Simulation summary

ordered ScGa0.5Al0.5O3 (Cm), neutral H in an interstitial position (H_{i}), 30-atom supercell, referenced to the pure elements / r2SCAN+D3(BJ)-ATM (remark: doubtful: it includes the strain energy of another functional's geometry) / energy of formation 1.7 eV
Pb2SSe (P4/mmm), (110) surface, 6.0 Å film / TPSS / electron affinity χ 2.9 eV
CoCr3S4Br4 (Amm2), isolated sheet, 1 ML / rev-vdW-DF2 / formation enthalpy -0.8 eV per atom
RuAuGe2 (Pmn21), (100) surface, 3.7 Å film / LDA / electron work function 4.9 eV
Ti2Rh (I4/mcm) / r²SCAN / a 6.038 angstrom / length of lattice vector c 5.440 angstrom
SnCuAg2 (Pmn21) / vdW-DF / calculated bandgap energy 0.0 eV
3R-InSe, isolated sheet, 1 ML / PBE+D3(BJ) / ionization energy 6.0 eV
ordered NbW0.5Mo1.5S3Se3 (P-62m) / rev-vdW-DF2 / formation enthalpy -0.9 eV per atom
rocksalt ThN (Fm-3m) / AM05 / mean density of states in a window of roughly ±0.4 eV centred on E_F 0.464 states/eV per atom
ordered Ge1.5Si1.5N4 (Imm2), neutral Ge monovacancy (VGe) (4-fold site), 28-atom supercell, referenced to the pure elements / r2SCAN+rVV10 (remark: doubtful: it includes the strain energy of another functional's geometry) / energy of formation 8.5 eV
ordered InSe0.5S0.5 (R3m) / PET-MAD-S 1.6+D3(BJ) (machine-learned potential) (remark: without LO-TO splitting) / top zone-centre optical mode 279 cm-1
YCo5 (P6/mmm) / LDA / mean density of states in a window of roughly ±0.4 eV centred on E_F 1.573 states/eV per atom / spin polarisation of the electronic states near the Fermi level -56.72 % / largest on-site spin moment 1.411 Bohr magnetons [expt.: ordered moment = 1.72 μB (for Co, polarized neutron diffraction)]